Calculated properties

tetragonal TiSiO4 (space group I-4m2, no. 119) | PBEsol (remark: doubtful) | electron effective mass: 1.06 m0
gamma-CuI | r2SCAN+D3(BJ) | electron effective mass: 0.18 m0 [experimental value: electron mass 0.33 m_e (from emission band temperature shift, exciton-electron collision emission)]
beta-CdH2O2 | PBE+D3(BJ) | electron effective mass: 0.31 m0
antifluorite Na2Se (space group Fm-3m) | GLLB-SC | electron effective mass: 0.31 m0
LiPN2 (space group I-42d), at 20 GPa | r2SCAN | electron effective mass: 0.41 m0
rhombohedral InAlN2 (indium aluminum nitride) (space group R3m, no. 160), biaxially strained by -0.8% in the (0001) plane | PBEsol | electron effective mass: 0.13 m0
rhombohedral CaCN2 (space group R-3m, no. 166) | r2SCAN | electron effective mass: 0.60 m0
cubic K3BrO (space group Pm-3m, no. 221) | LDA | electron effective mass: 0.32 m0
PbFCl-type PbFI | LDA | electron effective mass: 0.34 m0
rocksalt CaO, P = 16 GPa | LDA | electron effective mass: 0.49 m0 [experimental value: CaO (phase not stated) at ambient pressure: electron mass 0.5 m_e (700 K, Hall mobility)]
BeSO4 (space group I-4), +2.4% biaxial strain in the (001) plane | PBEsol | electron effective mass: 0.62 m0
cubic NaSbF6 (space group Fm-3m, no. 225), +3% uniaxial deformation along [111] | TPSS | electron effective mass: 0.97 m0
ScAlN2 (space group P3m1), -1.5% biaxial strain in the (0001) plane | PBEsol (remark: doubtful) | electron effective mass: 0.81 m0
rhombohedral GaAlP2 (gallium aluminum phosphide) (space group R3m, no. 160) | PBEsol (remark: doubtful) | electron effective mass: 0.39 m0
zincblende CdSe | PW91 | electron effective mass: 0.05 m0 [experimental value: CdSe (F-43m): electron mass 0.119 m_e (film, doped, 10.5 nm, 4.2 K, cyclotron resonance)]
trigonal MgBeSe2 (magnesium beryllium selenide) (space group P3m1, no. 156) | GLLB-SC | electron effective mass: 0.24 m0
trigonal Al3PAs2 (space group P3m1, no. 156), biaxially strained by -1% in the (10-10) plane | r2SCAN | electron effective mass: 0.32 m0
tetragonal Ga3AlP4 (gallium aluminum phosphide) (space group I-42m, no. 121) | PBEsol+D3(BJ) (remark: doubtful) | electron effective mass: 0.35 m0
trigonal CaBe2P2 (calcium beryllium phosphide) (space group P-3m1, no. 164) | r2SCAN | electron effective mass: 0.42 m0
w-BN (space group P63mc), +0.8% biaxial strain in the (11-20) plane | GFN1-xTB (tight binding) | electron effective mass: 1.45 m0
wurtzite SiGe, biaxially strained by -2.4% in the (0001) plane | r2SCAN | electron effective mass: 0.26 m0
tetragonal CuBaSF (space group P4/nmm, no. 129) | LDA+U | electron effective mass: 0.48 m0
rhombohedral KLuS2 (potassium lutetium sulfide) (space group R-3m, no. 166) | PBEsol | electron effective mass: 0.50 m0
trigonal YScInN3 (yttrium scandium indium nitride) (space group P3m1, no. 156) | WC | electron effective mass: 0.47 m0